Computed values

crystal & symmetry & method & enthalpy of formation [eV/atom] & measured \\
\hline
AlNbTiN & P$\bar{6}$m2, no. 187 & PET-MAD-S 1.6 (machine-learned potential) & -1.07 & - \\
Hf2CuH2 & I4/mmm & r2SCAN+SOC & -0.36 & - \\
In$_2$SrH$_2$ & P$\bar{3}$m1, no. 164 & PET-OMat-S (machine-learned potential) & -0.26 & - \\
SnBeGe$_2$P$_4$ & I$\bar{4}$, no. 82 & hybrid DFT (HSE06) & 0.05 & - \\
Al$_2$In$_2$P$_3$As & P$\bar{4}$m2, no. 115 & DFT (PBEsol) & -0.36 & - \\
Au$_5$Rh$_3$Ta$_4$ & Cm, no. 8 & PET-OMat-S (machine-learned potential) & -0.20 & - \\
Ti5MoCo4 & P4/mmm & DFT (r2SCAN) & -0.24 & - \\
NiPtCu$_2$ & Pmmm, no. 47 & vdW-DF-C09 & -0.01 & - \\
Ga$_5$InP$_6$ & P$\bar{4}$m2, no. 115 & DFT (PBEsol) & -0.36 & - \\
ZnHg$_3$Se$_2$Te$_2$ & Pmm2, no. 25 & DFT (r2SCAN) & -0.32 & - \\
epsilon-Ti$_2$N & P4$_2$/mnm, no. 136 & vdW-DF & -1.46 & formation enthalpy -397.4 kJ/mol (handbook value quoted as experimental) \\
CdLiSeI & R3m, no. 160 & DFT (r2SCAN) & -1.10 & - \\